Calculated properties

## monoclinic AlNbO4 (space group P2/c), temperature: 300, grain: 20
HSE06 results
phonon thermal conductivity in the direction of highest conductivity at 300 K from HSE06 Boltzmann transport calculations: 13.02 W m⁻¹ K⁻¹
average lattice thermal conductivity without isotope scattering at 300 K from the Boltzmann transport equation using HSE06: 10.24 W m⁻¹ K⁻¹
τ_4ph⁻¹/τ_tot⁻¹ for heat-carrying phonons at T = 300 K (HSE06, Boltzmann equation): 3.8 %
mean free path above which phonons carry half of the heat at 300 K (Boltzmann transport, HSE06): 27.1 nm
κ_lat (a axis, 300 K, HSE06 BTE): 11.30 W m⁻¹ K⁻¹
κ_L along b at 300 K (BTE, HSE06): 6.82 W m⁻¹ K⁻¹
experiment: AlNbO4 (C2/m): thermal conductivity 2 W/(m K) (polycrystal, 90.6% dense, 298 K, laser flash with DSC heat capacity)